DFT results

According to DFT-LDA, rock-salt ScAs [Fm-3m] has a cell volume per atom of 19 Å^3/atom. As measured, it has a volume of 20.39 Å³/atom (diffraction).
According to DFT (PBEsol), CdCu2O4Sn [C2/m, monoclinic] ((001)-plane biaxial strain: +2%) has a cell volume per atom of 14 Å^3/atom.
At the PET-OMat-S (machine-learned potential) level, Na2O3Se [P321, trigonal] ((0001)-plane biaxial strain: +2.25%) shows a cell volume per atom of 15 Å^3/atom. In experiments on unstrained Na2O3Se (P21/c), the volume is 14.03 Å³/atom (293 K, diffraction).
At the DFT (r2SCAN) level, wurtzite CdSe [P63mc] shows a cell volume per atom of 29 Å^3/atom. Experiment gives CdSe (P63mc) a volume of 28.05 Å³/atom (diffraction).
At the revPBE level, ordered Si0.5Ge0.5 [P-3m1, trigonal] shows a cell volume per atom of 22 Å^3/atom.
At the rev-vdW-DF2 level, Cl3GeI3Tl2 [R3m, rhombohedral] ((0001)-plane biaxial strain: +3%) shows a cell volume per atom of 34 Å^3/atom.
At the PET-OMat-S (machine-learned potential) level, ordered Ga0.5Al0.5As [P3m1, trigonal] (P = 2 GPa) shows a cell volume per atom of 23 Å^3/atom.
At the DFT (r2SCAN) level, CaCo2O4 [Pnma, orthorhombic] shows a cell volume per atom of 9 Å^3/atom.
At the DFT (PBEsol) level, BiCo4In [P-6m2, hexagonal] shows a cell volume per atom of 14 Å^3/atom.
According to rVV10, LaSi2 [P4332, cubic] has a cell volume per atom of 23 Å^3/atom.
According to DFT (r2SCAN), GePdPt7Si7 [Pm, monoclinic] (under uniaxial strain of -0.75% in the [001] direction) has a cell volume per atom of 15 Å^3/atom.
According to DFT (PBEsol), ordered Ba0.5Sr0.5RuO3 [Amm2, orthorhombic] ((001)-plane biaxial strain: -2.4%) has a cell volume per atom of 12 Å^3/atom.
According to SevenNet-0 (machine-learned potential), chalcopyrite-type Sb2SnZn ((001)-plane biaxial strain: +2.4%) has a cell volume per atom of 33 Å^3/atom.
At the PET-OMAD-S+D3(BJ) (machine-learned potential) level, ISbSe [Pnma, orthorhombic] ((100)-plane biaxial strain: -1.2%) shows a cell volume per atom of 28 Å^3/atom. When unstrained ISbSe (Pnma) is measured, the volume is 31.15 Å³/atom (diffraction).
According to DFT (PBEsol), Sn2SiGeTe8 [Imm2] has a cell volume per atom of 31 Å^3/atom.
According to DFT (r2SCAN), CaPd2Cd [Fm-3m] has a cell volume per atom of 19 Å^3/atom.